At the PET-OMat-S (machine-learned potential) level, AgAu3In [P-1, No. 2] shows a shear modulus (Hill average) of 19.24 GPa, a Young's modulus (Hill average) of 53.76 GPa, a Poisson's ratio (Hill average) of 0.397, a longitudinal speed of sound in a polycrystal of 2.888 km/s, a transverse speed of sound in a polycrystal of 1.193 km/s and an elastic Debye temperature of 148.1 K.
According to PET-OMAD-S+D3(BJ) (machine-learned potential), BiGaSO6 [P312] has a shear modulus (Hill average) of 72.83 GPa, a Young's modulus (Hill average) of 190.7 GPa, an elastic constant C11 of 307.8 GPa, an elastic constant C12 of 150.5 GPa, an elastic constant C13 of 103.6 GPa and an elastic constant C33 of 210.8 GPa.
According to LDA, VCu3 [Pm-3m, No. 221] (remark: doubtful) has a shear modulus (Hill average) of 53.00 GPa, a Young's modulus (Hill average) of 144.1 GPa, a Poisson's ratio (Hill average) of 0.359, a longitudinal speed of sound in a polycrystal of 5.356 km/s, a transverse speed of sound in a polycrystal of 2.509 km/s and an elastic Debye temperature of 368.2 K.
At the r2SCAN level, CsCdCl2Br [P4/mmm, No. 123] shows a shear modulus (Hill average) of 16.15 GPa, a Young's modulus (Hill average) of 41.79 GPa, an elastic constant C11 of 60.74 GPa, an elastic constant C12 of 23.38 GPa and an elastic constant C13 of 18.96 GPa.
According to PET-OMat-S (machine-learned potential), CaMn2O3 [Immm, No. 71] has a shear modulus (Hill average) of 65.42 GPa, a Young's modulus (Hill average) of 167.4 GPa, a highest zone-centre vibration of the computed cell of 510.7 cm⁻¹, a Poisson's ratio (Hill average) of 0.280, a longitudinal speed of sound in a polycrystal of 6.931 km/s and a transverse speed of sound in a polycrystal of 3.833 km/s.
At the PET-OMat-S (machine-learned potential) level, SrGe2Te3 [P-3m1, No. 164] shows a shear modulus (Hill average) of 26.34 GPa, a Young's modulus (Hill average) of 65.61 GPa, an elastic constant C11 of 74.95 GPa, an elastic constant C12 of 18.70 GPa, an elastic constant C13 of 32.79 GPa and an elastic constant C33 of 69.18 GPa.
According to r2SCAN, NaCdI3 [R-3, No. 148] has a shear modulus (Hill average) of 7.16 GPa, a Young's modulus (Hill average) of 19.12 GPa, an elastic constant C11 of 30.71 GPa, an elastic constant C12 of 15.74 GPa and an elastic constant C13 of 13.54 GPa.
According to MACE-MPA-0 (machine-learned potential), Ni9AlSn2 [P4/mmm] has a shear modulus (Hill average) of 79.79 GPa, a Young's modulus (Hill average) of 207.0 GPa, an elastic constant C11 of 247.6 GPa, an elastic constant C12 of 132.7 GPa, an elastic constant C13 of 136.7 GPa and an elastic constant C33 of 225.1 GPa.
At the EAM (force field) level, MoPt3 [R-3m] shows a shear modulus (Hill average) of 45.07 GPa, a Young's modulus (Hill average) of 127.0 GPa, an elastic constant C11 of 317.8 GPa, an elastic constant C12 of 202.5 GPa, an elastic constant C13 of 183.2 GPa and an elastic constant C33 of 324.0 GPa.
At the PBEsol level, Cs6H4ClF [C2/m, No. 12] shows a shear modulus (Hill average) of 7.40 GPa, a Young's modulus (Hill average) of 18.31 GPa, a Poisson's ratio (Hill average) of 0.237, a longitudinal speed of sound in a polycrystal of 2.395 km/s and a transverse speed of sound in a polycrystal of 1.406 km/s.
According to EAM (force field), Cu3Mg [Pm-3m, No. 221] has a shear modulus (Hill average) of 23.39 GPa, a Young's modulus (Hill average) of 65.04 GPa, an elastic constant C11 of 110.3 GPa, an elastic constant C12 of 93.28 GPa, an elastic constant C44 of 44.70 GPa and a Poisson's ratio (Hill average) of 0.391.
According to SevenNet-l3i5 (machine-learned potential), Ti7Nb6 [R-3m, No. 166] has a shear modulus (Hill average) of 16.97 GPa, a Young's modulus (Hill average) of 48.55 GPa, an elastic constant C11 of 157.7 GPa, an elastic constant C12 of 111.8 GPa, an elastic constant C13 of 94.82 GPa and an elastic constant C33 of 138.1 GPa.
At the PBEsol level, Ag2UF6 [P-62m] shows a shear modulus (Hill average) of 10.26 GPa, a Young's modulus (Hill average) of 29.43 GPa, a largest spin moment on one atom of 1.662 μB, a Poisson's ratio (Hill average) of 0.435, a longitudinal speed of sound in a polycrystal of 3.400 km/s and a transverse speed of sound in a polycrystal of 1.157 km/s.
According to r2SCAN, PbCdSn2Te4 [P2/m, No. 10] has a shear modulus (Hill average) of 22.10 GPa, a Young's modulus (Hill average) of 57.01 GPa, a Poisson's ratio (Hill average) of 0.289, a longitudinal speed of sound in a polycrystal of 3.277 km/s, a transverse speed of sound in a polycrystal of 1.784 km/s and an elastic Debye temperature of 186.8 K.
In experiments on HfN (Fm-3m), the Poisson's ratio is 0.28 (sound velocity). In experiments on HfN (cubic, Fm-3m), the shear modulus is 202 GPa. In experiments on HfN (fcc, Fm-3m), the Young's modulus is 530 GPa. At the MACE-MPA-0 (machine-learned potential) level, HfN [F-43m] shows a shear modulus (Hill average) of 70.41 GPa, a Young's modulus (Hill average) of 186.4 GPa, an energy relative to the P63/mmc structure of 264.0 meV/atom, a Poisson's ratio (Hill average) of 0.323, a longitudinal speed of sound in a polycrystal of 4.909 km/s and a transverse speed of sound in a polycrystal of 2.509 km/s.
At the rVV10 level, C7H6N4Te3 [P-1, No. 2] shows a shear modulus (Hill average) of 4.12 GPa, a Young's modulus (Hill average) of 11.11 GPa and a Poisson's ratio (Hill average) of 0.350.
At the r2SCAN level, GaSe2 [P1] shows a shear modulus (Hill average) of 16.00 GPa, a Young's modulus (Hill average) of 38.82 GPa, a Poisson's ratio (Hill average) of 0.213, a longitudinal speed of sound in a polycrystal of 3.008 km/s and a transverse speed of sound in a polycrystal of 1.816 km/s.
According to MACE-MPA-0 (machine-learned potential), Ta5Ru [C2/m, No. 12] has a shear modulus (Hill average) of 77.35 GPa, a Young's modulus (Hill average) of 210.6 GPa, a Poisson's ratio (Hill average) of 0.361, a longitudinal speed of sound in a polycrystal of 4.718 km/s, a transverse speed of sound in a polycrystal of 2.199 km/s and an elastic Debye temperature of 284.5 K.
According to GFN1-xTB (tight binding), TaW7 [I4/mmm, No. 139] has a shear modulus (Hill average) of 154.3 GPa, a Young's modulus (Hill average) of 399.4 GPa, an elastic constant C11 of 568.4 GPa, an elastic constant C12 of 148.9 GPa, an elastic constant C13 of 251.8 GPa and an elastic constant C33 of 462.1 GPa.
According to PET-OMat-S (machine-learned potential), TaNbCN [R-3m] has a shear modulus (Hill average) of 137.2 GPa, a Young's modulus (Hill average) of 356.0 GPa, an elastic constant C11 of 482.5 GPa, an elastic constant C12 of 192.2 GPa, an elastic constant C13 of 201.0 GPa and an elastic constant C33 of 482.2 GPa.
At the PBEsol level, BaAgAlF6 [P312, No. 149] shows a shear modulus (Hill average) of 14.72 GPa, a Young's modulus (Hill average) of 40.66 GPa, an elastic constant C11 of 89.48 GPa, an elastic constant C12 of 70.50 GPa and an elastic constant C13 of 42.51 GPa.
According to PET-OMAD-S (machine-learned potential), Li4HfS4 [I-42m, No. 121] has a shear modulus (Hill average) of 10.02 GPa, a Young's modulus (Hill average) of 26.57 GPa, an elastic constant C11 of 59.71 GPa, an elastic constant C12 of 12.59 GPa, an elastic constant C13 of 18.30 GPa and an elastic constant C33 of 26.43 GPa.
At the PET-OMat-S (machine-learned potential) level, LiSc4Ru2 [R-3m, No. 166] shows a shear modulus (Hill average) of 22.18 GPa, a Young's modulus (Hill average) of 61.24 GPa, an elastic constant C11 of 108.8 GPa, an elastic constant C12 of 66.62 GPa, an elastic constant C13 of 77.43 GPa and an elastic constant C33 of 110.2 GPa.
At the SevenNet-l3i5 (machine-learned potential) level, Cs3SO4H [P-43m, No. 215] (lattice fixed to that of Cs3SO4F) shows a shear modulus (Hill average) of 11.86 GPa, a Young's modulus (Hill average) of 30.37 GPa, an elastic constant C11 of 38.43 GPa, an elastic constant C12 of 15.38 GPa, an elastic constant C44 of 12.08 GPa and a Poisson's ratio (Hill average) of 0.281.
At the PBEsol level, CaGa2GeO6 [R-3] shows a shear modulus (Hill average) of 64.92 GPa, a Young's modulus (Hill average) of 165.3 GPa, an elastic constant C11 of 306.6 GPa, an elastic constant C12 of 107.2 GPa and an elastic constant C13 of 46.11 GPa.
At the PET-OMat-S (machine-learned potential) level, CuGaSiSe4 [Aem2, No. 39] shows a shear modulus (Hill average) of 20.78 GPa, a Young's modulus (Hill average) of 52.11 GPa, a highest zone-centre vibration of the computed cell of 421.2 cm⁻¹, an energy relative to the I-4 order of 37.81 meV/atom, a Poisson's ratio (Hill average) of 0.254 and a longitudinal speed of sound in a polycrystal of 3.665 km/s.
According to rev-vdW-DF2, AlS2 [P-1] has a shear modulus (Hill average) of 14.20 GPa, a Young's modulus (Hill average) of 35.40 GPa and a Poisson's ratio (Hill average) of 0.247.
According to SevenNet-0 (machine-learned potential), FePtPd3Cu3 [Pmm2, No. 25] has a shear modulus (Hill average) of 40.79 GPa, a Young's modulus (Hill average) of 112.5 GPa, a Poisson's ratio (Hill average) of 0.379, a longitudinal speed of sound in a polycrystal of 4.275 km/s, a transverse speed of sound in a polycrystal of 1.888 km/s and an elastic Debye temperature of 264.5 K.
At the PET-OMat-S (machine-learned potential) level, CaZrSO6 [P312, No. 149] shows a shear modulus (Hill average) of 48.68 GPa, a Young's modulus (Hill average) of 126.7 GPa, an elastic constant C11 of 248.5 GPa, an elastic constant C12 of 135.2 GPa, an elastic constant C13 of 45.20 GPa and an elastic constant C33 of 119.5 GPa.
At the PET-OMAD-S (machine-learned potential) level, Hf3ScP4 [P3m1, No. 156] shows a shear modulus (Hill average) of 71.47 GPa, a Young's modulus (Hill average) of 181.9 GPa, an elastic constant C11 of 188.1 GPa, an elastic constant C12 of 89.68 GPa, an elastic constant C13 of 106.7 GPa and an elastic constant C33 of 225.7 GPa.
At the PBEsol level, LaAgO3 [Ama2, No. 40] shows a shear modulus (Hill average) of 48.96 GPa, a Young's modulus (Hill average) of 128.1 GPa, a Poisson's ratio (Hill average) of 0.308, a longitudinal speed of sound in a polycrystal of 5.142 km/s and a transverse speed of sound in a polycrystal of 2.707 km/s.
According to MACE-MPA-0 (machine-learned potential), MgCo2Pb [P4/mmm] has a shear modulus (Hill average) of 48.80 GPa, a Young's modulus (Hill average) of 125.6 GPa, an elastic constant C11 of 166.7 GPa, an elastic constant C12 of 44.90 GPa, an elastic constant C13 of 82.06 GPa and an elastic constant C33 of 134.8 GPa.